First-principles data

## ZnGa₂O₄ spinel, +2.4% axial strain in the [111] direction
GFN1-xTB (tight binding) results
strain energy: 2.545 meV atom⁻¹
uniaxial tensile stress (negative in compression): 2.947 GPa

## hafnium zirconium vanadium nitride HfZrVN₃ in I4mm
DFT (PBEsol) results
remark: doubtful
total magnetic moment per atom: 0.15 μB/atom

## strontium aluminum tantalum oxide Sr₂AlTaO₆ in C2/m
DFT (PBEsol) results
average electron effective mass: 0.77 m_e

## 3C-SiC in F4̄3m, biaxial ε∥ = +3%, (001) plane
SCAN results
remark: without LO-TO splitting
highest Γ-point phonon frequency: 760 1/cm
measured: unstrained SiC (3C (zinc blende), F-43m): highest zone-centre phonon = 797.5 cm⁻¹ (292 K, FTIR reflectance)